* hexagonal vanadium diboride: DFT-r2SCAN volume 7.8 Å³ per atom; vs experiment: volume = 7.93 Å³/atom (295 K, diffraction)
* Ni3ISn2N [R3m, no. 160]: MACE-MPA-0 (machine-learned potential) volume 17.4 Å³ per atom
* HfMoS5 [I4mm, no. 107]: PET-OMat-S (machine-learned potential) volume 34.9 Å³ per atom
* β-pyrochlore CsOs2O6, at 9 GPa: DFT-PBEsol volume 13.7 Å³ per atom
* Cd3ZnTe2Se2 [Cmm2, no. 35], uniaxial strain ε = -0.75% along [010]: PET-OMAD-S (machine-learned potential) volume 29.4 Å³ per atom
* NiCuGe2 [Pnnm, no. 58]: RPBE volume 15.4 Å³ per atom
* Cd2Zn3S3Se2 [R3m, no. 160], +1.6% equibiaxial strain in (0001): Stillinger-Weber (force field) volume 23.5 Å³ per atom
* ε-FeSi [P213]: WC volume 10.8 Å³ per atom
* In4N3P [Pmm2, no. 25]: GFN1-xTB (tight binding) volume 19.5 Å³ per atom
* BaGe4 [I4/mmm, no. 139]: PET-OMat-S (machine-learned potential) volume 25.2 Å³ per atom
* GeSi2 [Cm, no. 8], uniaxial strain ε = -1% along [010]: PET-OMAD-S (machine-learned potential) volume 20.7 Å³ per atom
* Cs2Na2Sb2O5 [Cm], +1% biaxial strain in the (010) plane: DFT-PBE volume 26.3 Å³ per atom
* In2BrI [Cm], +2% biaxial strain in the (001) plane: DFT (LDA) volume 31.6 Å³ per atom
* NiAuRuAl [Pmmm, no. 47], at 9 GPa: PET-OMat-S (machine-learned potential) volume 13.3 Å³ per atom
* copper indium phosphorus selenide [P-31c, no. 163], +1.5% equibiaxial strain in (0001): PBE+D3(BJ) volume 23.2 Å³ per atom
* SbB5N6 [P3m1, no. 156]: DFT-PBE volume 7.4 Å³ per atom
* Li2Fe3TeO8 [P6_3mc, no. 186], at 1.5 GPa: SevenNet-0 (machine-learned potential) volume 10.9 Å³ per atom
* Ti2N2O [Cmc21], +1% uniaxial strain along [100]: DFT-PBEsol volume 16.3 Å³ per atom
* SrLa2P2Cl2 [Cc], -1% biaxial strain in the (001) plane: PET-MAD-S 1.6 (machine-learned potential) volume 26.5 Å³ per atom
* hexagonal La2O3 [P-3m1]: PW91 volume 16.6 Å³ per atom; vs experiment: La2O3 (Ia-3): volume = 18.62 Å³/atom (diffraction)
* rhombohedral BaTiO3 [R3m], +1% uniaxial strain along [0001]: rigid-ion Morse (force field) (remark: doubtful) volume 12.9 Å³ per atom; vs experiment: unstrained BaTiO3 (R3m): volume = 12.84 Å³/atom (diffraction)
* aluminium antimonide: DFT-r2SCAN volume 29.5 Å³ per atom; vs experiment: volume = 28.86 Å³/atom (diffraction)
* CuFeC [Fdd2]: DFT-PBE volume 9.4 Å³ per atom
* rutile iridium(IV) oxide: DFT-PBEsol volume 10.5 Å³ per atom; vs experiment: volume = 10.68 Å³/atom (diffraction)
* Au2ZnSnS4 [I-42m]: PET-MAD-S 1.6 (machine-learned potential) volume 22.4 Å³ per atom
* GeSi11 [Cm, no. 8], +2.4% equibiaxial strain in (001): DFT-PBE volume 21.5 Å³ per atom
* AuCuSn2 [R3], +2% biaxial strain in the (0001) plane: DFT-r2SCAN volume 21.5 Å³ per atom
* YTlBr4 [Cmmm], +2.25% uniaxial strain along [001]: PET-OMAD-S (machine-learned potential) volume 37.8 Å³ per atom
* Hg2OI [C2/c, no. 15], uniaxial strain ε = +1.6% along [100]: PBE+D3(BJ) volume 25.7 Å³ per atom; vs experiment: unstrained Hg2OI (C2/c): volume = 25.21 Å³/atom (diffraction)
* K5VO4 [Pmmn, no. 59]: PBE+U volume 20.9 Å³ per atom
* ordered Sn0.0625Ge0.5625Si0.375 [P3m1, no. 156]: DFT-PBE volume 23.2 Å³ per atom
* TaNbCN [P3m1, no. 156], -1.2% equibiaxial strain in (10-10): PET-MAD-S 1.6 (machine-learned potential) volume 13.5 Å³ per atom